{"compound": "Ti2S3O", "space_group": "Amm2", "method": "PBEsol", "Fermi-level density of states [states/eV per atom]": 0.071}
{"compound": "Y2ScAlO6", "space_group": "P4/mmm", "method": "PBEsol", "remark": "doubtful", "harmonic mean of the directional hole effective masses [m_0]": 0.702}
{"compound": "rutile SnO2", "space_group": "P42/mnm", "system": "-2% uniaxial strain along [001]", "method": "PBEsol", "energy relative to the unstrained structure [meV per atom]": 4.858, "uniaxial stress (tension positive) [GPa]": -6.287}
{"compound": "ordered Ga0.6Al0.4P", "space_group": "Cm", "system": "-1% uniaxial strain along [100]", "method": "LDA", "unit cell dimension a [angstrom]": 12.57, "lattice parameter b [angstrom]": 3.835, "lattice parameter c [angstrom]": 9.372, "density [g cm⁻³]": 3.516, "nearest-neighbor distance averaged over all atoms [angstrom]": 2.333, "minimum distance from P to its nearest neighbors [angstrom]": 2.328}
{"compound": "Hf4Ta2CN5", "space_group": "P-3m1", "method": "r2SCAN", "density [g cm⁻³]": 14.14, "nearest-neighbor distance averaged over all atoms [angstrom]": 2.219, "unit cell dimension a [angstrom]": 3.093, "lattice parameter c [angstrom]": 16.41, "average nearest-neighbor distance at the 6-coordinate Ta site [angstrom]": 2.219}
{"compound": "AuPbAlAs2", "space_group": "Pmmm", "method": "PET-OMat-S (machine-learned potential)", "E_form [eV per atom]": 0.15}
{"compound": "ordered W0.5Mo0.5Al5", "space_group": "P312", "system": "+2.25% shear strain between [11-20] and [1-100]", "method": "PET-OMAD-S (machine-learned potential)", "energy relative to the unstrained structure [meV per atom]": 2.071, "σ_shear [GPa]": 1.998}
{"compound": "HfWMo2N4", "space_group": "P3m1", "system": "at 10 GPa", "method": "MACE-MPA-0 (machine-learned potential)", "V/N [Å3/atom]": 10.3}
{"compound": "zinc blende cadmium(II) telluride", "system": "+1% biaxial strain in the (111) plane", "method": "bond-order (force field)", "remark": "without LO-TO splitting", "highest Γ-point phonon frequency [cm⁻¹]": 182, "experimental value": "unstrained CdTe (F-43m): highest zone-centre phonon 141 cm⁻¹ (Raman scattering)"}
{"compound": "PtRu3", "space_group": "R-3m", "system": "-3% uniaxial strain along [1-100]", "method": "PBEsol", "average DOS within approximately ±0.2 eV of the Fermi level [states/eV per atom]": 1.010, "average vF [10⁵ m/s]": 5.115, "energy relative to the unstrained structure [meV per atom]": 21.82, "uniaxial stress (tension positive) [GPa]": -17.05}
{"compound": "delafossite ScCuO2", "space_group": "R-3m", "system": "+1.5% shear strain between [11-20] and [1-100]", "method": "PBEsol", "lowest Γ-point phonon frequency excluding acoustic modes (imaginary reported as negative) [cm⁻¹]": 131.4, "⟨ε∞⟩": 6.067, "long-wavelength refractive index n∞ averaged over polarisation directions": 2.463}
{"compound": "Al3NiN", "space_group": "Pm-3m", "system": "on the lattice of Fe3NiN", "method": "PBEsol", "nearest-neighbor distance averaged over all atoms [angstrom]": 2.009, "average nearest-neighbor distance at the 2-coordinate Al site [angstrom]": 1.856}
{"compound": "TaWCN", "space_group": "Pmm2", "system": "+1.5% uniaxial strain along [001]", "method": "PBE", "average DOS within approximately ±0.2 eV of the Fermi level [states/eV per atom]": 0.096, "energy relative to the unstrained structure [meV per atom]": 4.171, "uniaxial stress (tension positive) [GPa]": 8.257}
{"compound": "ordered NbAs0.5P0.5", "space_group": "Pc", "system": "-0.75% uniaxial strain along [001]", "method": "PBEsol", "unit cell dimension a [angstrom]": 4.787, "lattice parameter b [angstrom]": 4.789, "lattice parameter c [angstrom]": 6.156, "density [g cm⁻³]": 7.431, "nearest-neighbor distance averaged over all atoms [angstrom]": 2.539, "minimum distance from P to its nearest neighbors [angstrom]": 2.527}
{"compound": "Zr5Al2C3", "space_group": "R-3m", "system": "+1.6% biaxial strain in the (11-20) plane", "method": "PET-MAD-S 1.6 (machine-learned potential)", "V/N [Å3/atom]": 17.0}
{"compound": "CdZnSSe", "space_group": "R3m", "method": "PBE", "remark": "doubtful: it includes the strain energy of another functional's geometry", "E_form [eV per atom]": -0.68}
{"compound": "hcp Al", "space_group": "P63/mmc", "method": "MEAM (force field)", "remark": "without LO-TO splitting", "highest Γ-point phonon frequency [cm⁻¹]": 296}
{"compound": "Cs2AgBiBr6", "space_group": "P4/mmm", "method": "HSE03", "calculated Eg [eV]": 0.00, "experimental value": "Cs2AgBiBr6 (cubic): band gap 1.95 eV"}
{"compound": "Ruddlesden–Popper Li2La2Ti3O10", "system": "at 12 GPa", "method": "PBEsol", "V/N [Å3/atom]": 10.3}
{"compound": "TaSi3C4", "space_group": "P3m1", "method": "MACE-MPA-0 (machine-learned potential)", "V/N [Å3/atom]": 11.4}
{"compound": "Cd2LaTaN4", "space_group": "I-4m2", "method": "MACE-MPA-0 (machine-learned potential)", "V/N [Å3/atom]": 14.3}
{"compound": "Na2TaNbO6", "space_group": "Fm-3m", "method": "LAK", "E_form [eV per atom]": -2.90}
{"compound": "HfTi3Nb2N6", "space_group": "P4/mmm", "method": "PBEsol", "V/N [Å3/atom]": 10.1}
{"compound": "ordered Si0.5Ge2.5N4", "space_group": "Cc", "system": "-1.6% biaxial strain in the (001) plane", "method": "PBEsol", "energy relative to the unstrained structure [meV per atom]": 7.094, "average in-plane stress (tensile positive) [GPa]": -5.926}
{"compound": "ZrSi5N8", "space_group": "I-4", "method": "GFN1-xTB (tight binding)", "remark": "doubtful: the cell is unstable against strain in DFT", "bulk elastic modulus [GPa]": 194}
{"compound": "rhombohedral nickel subselenide", "space_group": "R32", "system": "-1.5% biaxial strain in the (0001) plane, other dimensions held", "method": "PBEsol", "lowest Γ-point phonon frequency excluding acoustic modes (imaginary reported as negative) [cm⁻¹]": 162.4}
{"compound": "TiTaWCo9", "space_group": "P3m1", "method": "r2SCAN", "average DOS within approximately ±0.4 eV of the Fermi level [states/eV per atom]": 0.830}
{"compound": "PbAs2O6", "space_group": "P-31m", "system": "at 2.5 GPa", "method": "PBE", "V/N [Å3/atom]": 13.0}
{"compound": "ordered Zr0.5Ti0.5N", "space_group": "P4/mmm", "system": "+2.25% biaxial strain in the (100) plane", "method": "vdW-DF2", "average DOS within approximately ±0.2 eV of the Fermi level [states/eV per atom]": 0.453, "average vF [10⁵ m/s]": 6.668}
{"compound": "HgAs2O6", "space_group": "P-31m", "system": "+1.5% biaxial strain in the (0001) plane", "method": "PBEsol", "V/N [Å3/atom]": 11.8, "experimental value": "unstrained HgAs2O6 (P-31m): volume 11.28 Å³/atom (293 K, diffraction)"}
{"compound": "Ga2AlN3", "space_group": "P3m1", "method": "LDA", "unit cell dimension a [angstrom]": 3.131, "lattice parameter c [angstrom]": 15.24, "density [g cm⁻³]": 5.353, "nearest-neighbor distance averaged over all atoms [angstrom]": 1.904}
{"compound": "SnCSi2O8", "space_group": "P3", "method": "HSE06@PBE", "calculated smallest direct gap [eV]": 4.531}